DFT results

crystal & symmetry & system & theory & computed VBM–CBM gap [eV] & experiment \\
\hline
Cd$_2$SeS & Cm & - & HSE06@PBE & 1.5 & - \\
ZrOS & P213 & (001) surface, 11.4 Å film & HSE & 3.0 & - \\
AlIn$_2$GaP$_4$ & P$\bar{4}$2m & - & HSE06@PBE & 2.0 & Al0.25Ga0.25In0.5P (alloy, F-43m): band gap 2.25 eV (disordered alloy, at direct-indirect crossover composition) \\
ScGa$_2$AlO$_6$ & Cm & - & HSE & 5.4 & - \\
MgZn2CdO4 & Pm & - & GW (G₀W₀@PBE) & 1.9 & - \\
HfGeO4 & F222 & - & HSE06@PBE & 4.3 & - \\
Mo2CoS4 & C2/m & - & GGA-PBE & 0.0 & - \\
Zn$_5$S$_4$Se(100) surface & Imm2 & film thickness 3.8 Å & PBE0@PBE & 4.6 & - \\
Zn$_2$SSe & Cm & - & PBEsol0 & 2.8 & - \\
MgZnO$_2$ & Pmn2$_1$ & - & HSE06@PBE & 3.7 & Mg0.5Zn0.5O (alloy): band gap 4.5 eV (film, metastable solid solution) \\
In$_3$PAs$_2$(100) surface & Imm2 & film thickness 8.5 Å & SCAN & 1.2 & bulk In3PAs2 (alloy, F-43m): band gap 0.7 eV (0 K, transmission edge and photoluminescence) \\
CsTlO & P$\bar{1}$ & - & vdW-DF2 & 1.3 & - \\
1T-HfS$_2$ & - & - & PBE0@PBE & 2.4 & band gap 1.9 eV \\
Ga$_2$TeSe & P3m1 & two-dimensional structure, thickness of 3 layers & PBE+D3(BJ) & 0.6 & GaTe0.5Se0.5 (alloy, monoclinic, C2/m): band gap 1.8 eV (nanostructure, photoluminescence) \\
Sb$_2$Se$_2$Te & R$\bar{3}$m & two-dimensional structure, thickness of 3 layers & PBE+D3(BJ) & 0.3 & - \\
orthorhombic GeS & - & two-dimensional structure, thickness of 4 layers & HSE06@PBE & 1.9 & GeS (Pnma): band gap 1.6 eV (nanostructure, 60 layers, absorption edge) \\
LuTlPI & R3m & two-dimensional structure, thickness of 3 layers & r2SCAN+rVV10 & 1.0 & - \\
In$_9$Al$_2$GaN$_{12}$ & P31m & - & LDA & 0.2 & - \\
PbSe & - & (001) film, about 9 Å thick, with Ge for the outermost Pb & LDA & 0.6 & - \\
ScSbSe2Te & - & sheet & LDA & 0.6 & - \\
GaIn$_3$O$_6$ & R3 & - & vdW-DF-cx & 1.1 & - \\
SnGeS2Se2 & - & sheet & RPBE+D3 & 0.5 & - \\
rock-salt InN & Fm-3m & (110) surface, 6.7 Å film & LDA & 0.0 & bulk InN (wurtzite, P63mc): band gap 0.69 eV (298 K) \\
ZrTi$_3$N$_4$(110) surface & P4/mmm & film thickness 10.8 Å & GGA-PBE & 0.0 & - \\